formula, symmetry, case, theory, result, measured
InGa5N6 (indium gallium nitride), "Cm, #8", -, GGA-PBE, a-axis lattice constant 12.12 angstrom; length of lattice vector b 3.273 angstrom; length of lattice vector c 7.797 angstrom; calculated density 6.090 g/cc; mean nearest-neighbour distance 1.978 angstrom; angle β between the conventional lattice vectors a and c 105.1 deg, -
ordered Cd0.5Zn0.5Se0.5S0.5, "I212121, #24", -, HSE, calculated smallest direct gap 2.091 eV, "Cd0.5Zn0.5Se0.5S0.5 (wurtzite, P63mc): band gap = 2.45 eV (film, 300 K, optical transmission)"
ordered Hf0.5Ti0.5O2, "Pc, #7", "-1.5% biaxial strain in the (010) plane, other dimensions held", GGA-PBEsol, mean nearest-neighbour distance 1.900 angstrom; shortest Ti nearest-neighbour distance 1.823 angstrom; largest Ti–ligand distance in the first coordination shell 2.159 angstrom, -
ordered Sn0.6Ge0.2Si0.2, "R3m, #160", -, GGA-PBE, mean atomic volume 30.5 Å³ per atom, -
Sc2AlN3 (scandium aluminum nitride), "Cm, #8", -, GGA-PBEsol, mean atomic volume 12.2 Å³ per atom, -
Zr2Ti3N5, R-3m, -1% biaxial strain in the (0001) plane, GGA-PBE, mean atomic volume 10.5 Å³ per atom, -
ordered ScGa0.5Al0.5O3, "Cm, #8", -2% uniaxial strain along [010], HSE, calculated smallest direct gap 4.653 eV, -
MnI2, C2/m, -, mBJ, net magnetic moment μ 0.00 μB per atom, -